DFT results

## NaRb2TlF6 (space group #148), -0.75% equibiaxial strain in (0001)
PET-OMAD-S (machine-learned potential) results
volume: 17 Å³ per atom

## Ba2PtCu (space group #38)
DFT-r2SCAN results
lowest optical phonon at the zone centre (negative if imaginary): 63.58 cm⁻¹

## AuSbSe2 (space group #166)
MGGAC results
mean electron mass: 0.25 electron masses

## Pb3Ge11 (space group #160)
DFT-PBEsol results
energy of formation: 0.2 eV per atom

## AgAs3O6 (space group #10)
DFT-HSE06 results
calculated band gap: 0.0 eV

## SnCo3Ge2 (space group P6/mmm)
MACE-MPA-0 (machine-learned potential) results
shear modulus (Hill average): 88.66 GPa
Young's modulus (Hill average): 226.1 GPa
elastic constant C11: 307.2 GPa
elastic constant C12: 109.7 GPa
elastic constant C13: 92.46 GPa
elastic constant C33: 303.6 GPa

## ordered InP0.75Sb0.25 (space group #38), -0.75% equibiaxial strain in (100)
TPSSh results
calculated smallest direct gap: 0.354 eV

## cubic ZnSe, -3% [001] uniaxial strain
GW (G₀W₀@HSE06) results
calculated smallest direct gap: 2.849 eV
measured: unstrained ZnSe (zincblende, F-43m): band gap = 2.82 eV (0 K)

## GaGeS (space group C2/m)
rVV10 results
highest zone-centre vibration of the computed cell: 301.9 cm⁻¹

## Cd2Zn3STe4 (space group #160)
r2SCAN+rVV10+SOC results
energy of formation: -0.5 eV per atom

## MgCd3STe3 (space group #160)
r2SCAN+D4 results
mean electron mass: 0.16 electron masses

## YInSc2Al2N6 (space group #8), +3% [001]/[010] shear strain
DFT-PBEsol results
calculated smallest direct gap: 1.498 eV

## Mg2Ga (space group P-62m)
optB88-vdW results
remark: doubtful: it includes the strain energy of another functional's geometry
energy of formation: -0.2 eV per atom
measured: Mg2Ga (P-62c): formation enthalpy = -27.2 kJ/mol, or -0.0941 eV/atom (derived from measured fusion and liquid mixing enthalpies, fusion and mixing calorimetry)

## CoSnSi (space group F-43m)
N12 results
elastic constant C44: 36.50 GPa
Poisson's ratio (Hill average): 0.365
longitudinal speed of sound in a polycrystal: 5.240 km/s
transverse speed of sound in a polycrystal: 2.416 km/s
elastic Debye temperature: 324.1 K

## ZnIn2GeO6 (space group R-3), on the lattice of ZnIn2SiO6
LAK results
calculated smallest direct gap: 2.450 eV

## MgBe3O4 (space group #186)
PET-OMAD-S (machine-learned potential) results
volume: 8 Å³ per atom

## CuHg2AlSe2S2 (space group #42)
PET-OMAD-S (machine-learned potential) results
energy of formation: -0.4 eV per atom

## Ca2AuAg (space group Fm-3m)
PET-OMAD-S (machine-learned potential) results
volume: 23 Å³ per atom

## Ca3MgCu2 (space group #123)
DFT-r2SCAN results
volume: 25 Å³ per atom

## Hf2NbRh6Zn3 (space group #71)
DFT-r2SCAN results
density of states within about 0.4 eV of the Fermi level: 0.420 states/eV per atom

## CsBrF2 (space group #58), at 6 GPa
DFT-r2SCAN results
longest distance from F to its first shell of neighbours: 1.962 Å
change in volume: -25.76 %

## TaRhIr2 (space group #123)
DFT (LDA) results
energy of formation: -0.7 eV per atom

## Y2CuAl3 (space group #156)
DFT-PBEsol results
resistivity at 300 K: 40 μΩ cm

## Cd2SnSe2S2 (space group #42)
DFT-r2SCAN results
lattice constant a: 8.404 Å
lattice constant b: 8.604 Å
lattice constant c: 10.98 Å
density: 4.732 g/cm³
mean distance to the nearest neighbour: 2.490 Å

## La2SbTe (space group #160)
DFT-HSE06 results
calculated band gap: 0.0 eV

## RhSi (space group #198), in the CoSi lattice
DFT-PBEsol results
density of states within about 0.2 eV of the Fermi level: 0.098 states/eV per atom

## Nb2CuC (space group #166), in the Nb2AuC lattice
DFT-HSE06 results
density of states within about 0.2 eV of the Fermi level: 0.463 states/eV per atom
mean Fermi velocity: 5.062 10⁵ m/s

## AlSn3Cu2 (space group #42), -2.4% [010] uniaxial strain
DFT-r2SCAN results
density of states within about 0.2 eV of the Fermi level: 0.331 states/eV per atom
energy relative to the unstrained cell: 3.437 meV/atom
uniaxial stress, positive in tension: -2.324 GPa

## LaCu2Al (space group #166)
DFT-PBEsol results
remark: without LO-TO splitting
top optical phonon: 323 cm⁻¹

## NbTiGe (space group #139)
HISS results
density of states within about 0.4 eV of the Fermi level: 0.411 states/eV per atom

## ordered In0.5Al0.5P (space group #31)
DFT-HSE06 results
calculated band gap: 2.3 eV
measured: In0.5Al0.5P (alloy, F-43m): smallest direct gap = 2.69 eV (film, 5 K)

## CsK3Cu3Ag (space group #25)
DFT-PBEsol results
energy of formation: 0.3 eV per atom